Simulation summary

* ordered Mg₀.₅Zn₀.₅O (R3̄m, #166): HSE06 computed widest gap near the Fermi level 4.077 eV, computed gap between filled and empty levels 4.077 eV; vs expt.: Mg0.5Zn0.5O (alloy): band gap 4.5 eV (film, metastable solid solution)
* ordered Sn₀.₅Si₀.₂₅Ge₀.₂₅C (P4̄m2, #115), neutral Sn antisite on the Si site, 32-atom host supercell: HSE06@PBE computed widest gap near the Fermi level 2.089 eV, computed gap between filled and empty levels 2.089 eV
* willemite-II Si3N4 (I-43d): PBEsol+D3(BJ) computed widest gap near the Fermi level 3.969 eV, computed gap between filled and empty levels 3.969 eV; vs expt.: Si3N4 (amorphous): band gap 5.0 eV (298 K)
* O₂Ti (I4/m, #87): HSE06 computed widest gap near the Fermi level 3.057 eV, computed gap between filled and empty levels 3.057 eV; vs expt.: O2Ti (phase not stated): band gap 3.2 eV (bulk)
* ISbSe (Pnma, #62), Te on the I site, 1 of 8 replaced: r2SCANh computed widest gap near the Fermi level 0.872 eV, computed gap between filled and empty levels 0.644 eV, net spin moment of the cell 1 μB, largest spin moment on one atom 0.427 μB; vs expt.: undoped ISbSe (Pnma): band gap 1.7 eV (single crystal, indirect)
* scheelite-type MoO₄Sr: PW91 computed widest gap near the Fermi level 3.518 eV, computed gap between filled and empty levels 3.518 eV
* O₂Si (P1, #1), neutral O vacancy defect (site 2 of 8), 24-atom host supercell: PBE computed widest gap near the Fermi level 4.867 eV, computed gap between filled and empty levels 4.867 eV; vs expt.: undoped O2Si (phase not stated): band gap 9.0 eV (300 K)
* O₃Sc₂ (C2/m, #12), F on the O site (4-fold site), 1 of 18 replaced: HSE06 computed widest gap near the Fermi level 5.106 eV, computed gap between filled and empty levels 0.000 eV; vs expt.: undoped O3Sc2 (cubic, Ia-3): band gap 6.0 eV
* GaN₃Sc₂ (Cmc2₁, #36): PBE computed widest gap near the Fermi level 1.030 eV, computed gap between filled and empty levels 1.030 eV
* ordered Ge₀.₅Si₀.₅C (R3m, #160), Ga on the Si site, 1 of 7 replaced: GFN1-xTB (tight binding) computed widest gap near the Fermi level 0.708 eV, computed gap between filled and empty levels 0.000 eV
* B₂NP (P4̄m2, #115): PBE0 computed widest gap near the Fermi level 2.108 eV, computed gap between filled and empty levels 2.108 eV
* perovskite KO₃Ta, neutral Ta vacancy defect, 35-atom host supercell: HSE06 computed widest gap near the Fermi level 1.824 eV, computed gap between filled and empty levels 0.000 eV, net spin moment of the cell 5 μB, largest spin moment on one atom 0.604 μB; vs expt.: KO3Ta (Pm-3m): band gap 3.6 eV (n-type)
* SSeSi (P1, #1), P on the Se site (site 1 of 4), 25% P-doped: PBEsol computed widest gap near the Fermi level 1.329 eV, computed gap between filled and empty levels 0.304 eV
* Rb2SBr3I3 (R3m), Sr substituting for Rb (site 1 of 2), 25% Sr: PBE computed widest gap near the Fermi level 0.498 eV, computed gap between filled and empty levels 0.000 eV
* ordered Mg₀.₂₅Zn₀.₇₅O (Amm2, #38), neutral Mg self-interstitial, 32-atom host supercell: PBEsol computed widest gap near the Fermi level 1.163 eV, computed gap between filled and empty levels 1.163 eV; vs expt.: Mg0.25Zn0.75O (alloy, wurtzite, P63mc): band gap 3.8 eV (film, 300 K, optical absorption)
* Mg3S2Se (P3m1), Au substituting for Mg (next to 3 S and 1 Se), 1 in 12: HSEsol (remark: doubtful) computed widest gap near the Fermi level 2.547 eV, net spin moment of the cell 1 μB, largest spin moment on one atom 0.274 μB
* jadeite (AlNaO₆Si₂) (C2/c, #15), neutral O vacancy defect (site 2 of 3), 40-atom host supercell: PBE computed widest gap near the Fermi level 3.771 eV, computed gap between filled and empty levels 3.771 eV
* ordered W₀.₅Mo₀.₅O₃ (P4/n, #85), H on the O site (next to 1 Mo), 1 of 24 replaced: LAK computed widest gap near the Fermi level 1.151 eV, computed gap between filled and empty levels 0.000 eV
* BaO₃Ti (Amm2, #38): WC computed widest gap near the Fermi level 2.043 eV, computed gap between filled and empty levels 2.043 eV; vs expt.: BaO3Ti (P4mm): band gap 3.3 eV (n-type)
* ordered In₀.₅Ga₀.₅Se₀.₅Te₀.₅ (P3m1, #156): PBE+D3(BJ) computed widest gap near the Fermi level 0.265 eV, computed gap between filled and empty levels 0.265 eV
* ordered Ga₀.₃₇₅Al₀.₆₂₅N (P3m1, #156): PBE+D3 computed widest gap near the Fermi level 3.022 eV, computed gap between filled and empty levels 3.022 eV
* Ga3AlAs2P2 (P1): PBEsol computed widest gap near the Fermi level 1.169 eV, computed gap between filled and empty levels 1.169 eV
* La₂O₆ScY (Amm2, #38): PBEsol computed widest gap near the Fermi level 3.287 eV, computed gap between filled and empty levels 3.287 eV
* InP (I4̄m2, #119), neutral Li interstitial, (001)-oriented, in-plane biaxial strain of +2%, supercell size 32 atoms: LAK computed widest gap near the Fermi level 1.451 eV, computed gap between filled and empty levels 0.000 eV; vs expt.: undoped InP (zincblende, F-43m): band gap 1.34 eV (300 K)